DFT results

compound, space group, system, theory, remark, result, lab value
Sr2AgMg, "Amm2, #38", -, HSEsol, -, lowest optical phonon at the zone centre (negative if imaginary) 73.18 cm⁻¹, -
Ga2AlP3, I-4m2, +2% biaxial strain in the (001) plane, GFN1-xTB (tight binding), -, volume 23 Å³/atom, -
V3Cr, "P4/mmm, #123", -, optPBE-vdW, -, volume 13 Å³/atom, -
In2GaAl2N5, "I-4m2, #119", -, PBEsol, doubtful, mean electronic relative permittivity 6.653; long-wavelength refractive index (mean over directions) 2.579, -
AlN, "Fm-3m, #225", -, LDA, -, calculated band gap 4.6 eV, "AlN (wurtzite, P63mc): band gap = 6.2 eV (298 K)"
TaMoSi3C5, "R3m, #160", -, r2SCAN, without LO-TO splitting, highest zone-center phonon 835 cm-1, -
Sc6O, "P-31m, #162", at p = 1.5 GPa, r2SCAN, -, calculated band gap 0.0 eV, -
CaBiS3, "C2/m, #12", -, HSE06, -, volume 27 Å³/atom, -
Mg2HfZr3In6, "I4mm, #107", at p = 4.5 GPa, PBEsol, without LO-TO splitting, highest zone-center phonon 251 cm-1, -
Bi2Te2O7, "C2/m, #12", [100] axis strained uniaxially by +1%, PBEsol, -, lowest optical phonon at the zone centre (negative if imaginary) -70.72 cm⁻¹; mean electronic relative permittivity 5.492; long-wavelength refractive index (mean over directions) 2.343, -
LuZnPO, "R-3m, #166", [1-100] axis strained uniaxially by -2.4%, TASK, -, calculated band gap 1.7 eV, -
La2PdAgGe2, P-6m2, -, PBEsol, -, lowest optical phonon at the zone centre (negative if imaginary) -36.66 cm⁻¹, -
SrPdMnGe2, "F222, #22", -, r2SCAN, -, magnetic moment 0.7 μB/atom, -
KAg2AlF6, "Fm-3m, #225", -, r2SCAN, doubtful, hole mass (harmonic mean over directions) 5.100 m_e, -
Al2SSe2, "C2/m, #12", -, r2SCANh, -, calculated band gap 2.9 eV, -
InB4NP4, R3m, -, PBEsol, -, hole mass (harmonic mean over directions) 0.418 m_e, -
Cs2SnZn2Te4, "C2/m, #12", -, r2SCAN+SOC, -, volume 36 Å³/atom, -
Sc2SbSe, "R-3m, #166", -, optB88-vdW+U+SOC, -, calculated band gap 0.0 eV, -
KBrF2, P63/mmc, -, r2SCAN, -, density 2.731 g/cm³; mean distance to the nearest neighbour 2.155 Å; lattice constant a 4.322 Å; lattice constant c 11.80 Å; mean distance from the K site to its 6 nearest neighbours 2.677 Å, -
La2Au4ZnGaIn2, "C222, #21", -, PBEsol+D3(BJ), doubtful: it includes the strain energy of another functional's geometry, formation energy -0.6 eV/atom, -
MgO, "P42/mnm, #136", [110] axis strained uniaxially by -1%, DD-r2SCANH, -, calculated smallest direct gap 7.030 eV, unstrained MgO (Fm-3m): band gap = 7.8 eV
AlB5N6, "P3m1, #156", at p = 5 GPa, r2SCAN, -, change in volume -1.431 %, -
hexagonal ZrO, "P-62m, #189", -, TM, -, volume 13 Å³/atom, ZrO (Fm-3m): volume = 12.33 Å³/atom (diffraction)
Ag2AsS3, "Imm2, #44", -4.5% (100) biaxial strain, LDA, -, "mean in-plane stress, positive in tension -3.795 GPa", -
VSSe, "P63mc, #186", -, r2SCAN+D3(BJ)+SOC, -, magnetic moment 0.3 μB/atom, -
Li2Tl2STe2Se, "C2, #5", -, PBEsol, doubtful, static dielectric constant 15, -
Ga3AlNP3, Pmm2, -, PBEsol, -, formation energy -0.3 eV/atom, -
ScInAl2N4, "P-4m2, #115", at p = 2.5 GPa, r2SCAN, without LO-TO splitting, highest zone-center phonon 769 cm-1, -
ZrMoSi2, P21/m, on the lattice of ZrTiSi2, r2SCAN+SOC, -, density of states within about 0.2 eV of the Fermi level 0.641 states/eV per atom, -
BaPt2P4, "Immm, #71", -, HSE06, -, density of states within about 0.2 eV of the Fermi level 0.162 states/eV per atom; shear modulus (Hill average) 49.86 GPa; Young's modulus (Hill average) 130.8 GPa; Poisson's ratio (Hill average) 0.312; longitudinal speed of sound in a polycrystal 4.822 km/s; transverse speed of sound in a polycrystal 2.521 km/s, -
Ca6PtAg, "Amm2, #38", [010] axis strained uniaxially by +2.25%, PET-OMAD-S (machine-learned potential), without LO-TO splitting, highest zone-center phonon 195 cm-1, -
Ca3Zn3S5Se, "P3m1, #156", -, r2SCAN, -, hole mass (harmonic mean over directions) 0.475 m_e, -